Q: What does DFT (r2SCAN) give for Cr9Cu3O16 (C2)?
A: The largest spin moment on one atom is 3.040 μB.

Task: estimate the RPBE+U result for CoRh2O4 (Fd-3m) (at 6 GPa).
Answer: largest spin moment on one atom 2.727 μB
Measurements on CoRh2O4 (cubic spinel, Fd-3m) at ambient pressure find an ordered moment of 3.11 μB (for Co, 4 K, neutron powder diffraction).

Task: estimate the DFT-LDA result for MnPS3 (manganese phosphorus trisulfide) (C2/m) (uniaxially strained by -3% along [100]).
Answer: largest spin moment on one atom 3.966 μB
Experimentally, unstrained MnPS3 (C2/m) has an ordered moment of 4.43 μB (for Mn, by neutron diffraction).

Q: What does revPBE give for LiAsCr4O8 (I-4m2) (biaxial ε_∥ = +1%, (001) plane)?
A: The largest spin moment on one atom is 2.724 μB.

Task: estimate the DFT (r2SCAN) result for BiNiNa2F7 (Ima2).
Answer: largest spin moment on one atom 1.750 μB

Task: estimate the DFT (PBE) result for hcp thulium (P63/mmc) (biaxially strained by +3% in the (0001) plane, cell otherwise fixed).
Answer: largest spin moment on one atom 1.207 μB
In experiments on unstrained Tm (hexagonal, P63/mmc), the ordered moment is 7 μB (for Tm, neutron diffraction).

Task: estimate the DFT-LDA result for calcite-type manganese carbonate (remark: not the ground state).
Answer: largest spin moment on one atom 4.468 μB
In the lab, it shows an ordered moment of 5 μB (calcite, for Mn).

Q: What does DFT (PBE) give for CoV2P2 (Pnnm)?
A: The largest spin moment on one atom is 0.000 μB.

Task: estimate the r2SCAN+rVV10 result for Cr2OSI2 (Pmm2) (at 1 GPa).
Answer: largest spin moment on one atom 3.097 μB

Q: What does PBE+U give for V3O5F (Pc)?
A: The largest spin moment on one atom is 1.880 μB.

Q: What does PBE+U give for CoRb4Ge2O7 (P-1)?
A: The largest spin moment on one atom is 2.670 μB.

Q: What does DFT (r2SCAN) give for VNi2Li3O6 (C2/m)?
A: The largest spin moment on one atom is 1.520 μB.

Task: estimate the DFT (r2SCAN) result for Ni7Hg3Ba2O14 (C2/m).
Answer: largest spin moment on one atom 0.880 μB

Task: estimate the PBE+U result for Mn2Ba2OSe2F2 (I4/mmm) (FM spin arrangement).
Answer: largest spin moment on one atom 4.318 μB

Task: estimate the DFT (r2SCAN) result for a free-standing 2D crystal of VCl3 (vanadium(III) chloride).
Answer: largest spin moment on one atom 1.840 μB

Q: What does DFT-LDA give for a sheet of Zr2VWTe8 (remark: not the ground state; doubtful)?
A: The largest spin moment on one atom is 1.238 μB.